Computed values

When B2 RuAl (space group Pm-3m) is calculated with DFT (r2SCAN), the V/N is 13 Å^3/atom. In experiments on RuAl (Pm-3m), the volume is 13.39 Å³/atom (diffraction). When rock salt ytterbium(II) selenide (space group Fm-3m, cubic) is calculated with HSEsol, the theoretical VBM–CBM gap is 1.0 eV. Measurements on it find a band gap of 1.35 eV (lower end of a quoted experimental range). When Na2MnGe2Se6 (space group I4/mcm) is calculated with PBE+D3 (remark: D3 may have made this false), the theoretical smallest direct band-gap energy Eg,dir is 0.99 eV. We ran HSE06, corrected for spin-orbit coupling on chalcopyrite silver indium ditelluride and found that its theoretical smallest direct band-gap energy Eg,dir is 0.75 eV. Experimentally, AgInTe2 (I-42d) has a smallest direct gap of 1.12 eV (300 K, absorption).